Computed values

[vdW-DF-C09] SiP (R3̄m, #166): volume per atom = 20.2 Å³/atom; vs experimental value: SiP (Cmc21): volume = 20.64 Å³/atom (293 K, diffraction)
[DFT (r2SCAN)] AgNi3Al4 (P4/mmm): volume per atom = 12.8 Å³/atom